Mo2S2TeSe (P3m1), +0.5% uniaxial strain along [11-20] by rev-vdW-DF2 → mean transverse strain -0.101 %
ordered Cd₀.₅Zn₀.₅O (P3m1) by LDA → volume 13 Å³ per atom
LaCuOS (P4/nmm) by PBEsol → volume 16 Å³ per atom [expt.: volume 17.00 Å³/atom (diffraction)]
antiperovskite Mn3PdN (Pm-3m) by LDA (remark: not the ground state) → net moment 1.4 μB per atom
ordered PbS₀.₂₅Se₀.₇₅ (I4/mmm) by SCAN → mean electron mass 0.15 electron masses
SrCd2Ag (P4/mmm), on the lattice of SrIn2Ag by PBEsol → mean distance to the nearest neighbour 3.069 Å, mean distance from the Cd site to its 13 nearest neighbours 3.295 Å
LiV₂OF₇ (Cm) by PBE+U → energy of formation -3.0 eV per atom
SnO₂ (tin dioxide) (P4₁2₁2), pressure: 6 GPa by LAK → theoretical band gap 1.9 eV [expt.: SnO2 (P42/mnm): band gap 3.7 eV (n-type)]
CoPtNi2Al4 (I4/mmm), -0.5% biaxial strain in the (001) plane by revPBE → density of states within about 0.2 eV of the Fermi level 0.476 states/eV per atom, spin polarisation near the Fermi level -21.21 %, largest spin moment on one atom 0.888 μB
MoZrTiS₆, 2D form by HSE06 → net moment 0.2 μB per atom
ordered Cd₀.₅Zn₀.₅Te (Pmm2), (001) biaxial strain, ε = +1% by PBE → mean electron mass 0.06 electron masses
In (indium) (P6/mmm) by TPSS → density of states within about 0.4 eV of the Fermi level 0.545 states/eV per atom
Cs₂Pb₂Br₃I₃ (Cmmm), (010) biaxial strain, ε = +1.5% by PBE0@PBE → theoretical smallest direct gap 2.664 eV [expt.: Cs2Pb2Br3I3 (alloy, Pnma): band gap 2.17 eV (film, 295 K, optical absorption)]
CaTi₂O₄ (Cmcm), +0.8% [010] uniaxial strain by PET-OMat-S (machine-learned potential) → energy relative to the unstrained cell 0.476 meV/atom, uniaxial stress, positive in tension 1.751 GPa
Pb3In2O5F2 (I4/mmm) by PBEsol → theoretical band gap 1.9 eV
ZnBAlS₄ (I-4) by PET-MAD-S 1.6+D3(BJ) (machine-learned potential) (remark: without LO-TO splitting) → top optical phonon 647 cm⁻¹
InGaN2 (P3m1), +1.5% uniaxial strain along [1-100] by PBEsol → energy relative to the unstrained cell 1.741 meV/atom, uniaxial stress, positive in tension 2.899 GPa
YBiAl₂O₆ (I-42m) by LDA (remark: doubtful: it includes the strain energy of another functional's geometry) → energy of formation -3.0 eV per atom
GaSe (gallium selenide), 2D form by optB88-vdW → electron affinity 4.3 eV
BaSrZrTiO₆ (Pmm2), -0.8% [001] uniaxial strain by PET-OMAD-S+D3(BJ) (machine-learned potential) → volume 13 Å³ per atom
NiAs-type ZrTe (P63/mmc) by PBEsol → density of states within about 0.2 eV of the Fermi level 0.317 states/eV per atom, energy relative to the Pnma structure 8.05 meV/atom
Ru₅Co (P-6m2), cell parameters taken from Ru₅Ir by PBE → density of states within about 0.2 eV of the Fermi level 0.944 states/eV per atom, spin polarisation near the Fermi level -5.09 %, largest spin moment on one atom 1.476 μB
ordered Sc₀.₅In₀.₅N (P4/mmm) by LDA → elastic constant C13 136.3 GPa, elastic constant C33 339.3 GPa, elastic constant C44 134.6 GPa
rock-salt TiN (Fm-3m) by PBEsol → density of states within about 0.2 eV of the Fermi level 0.401 states/eV per atom, mean Fermi velocity 7.365 10⁵ m/s, Drude plasma energy (mean over directions) 7.916 eV, resistivity times mean free path, ρλ (mean over directions) 5.962 10⁻¹⁶ Ω m² [expt.: plasma energy 7 eV]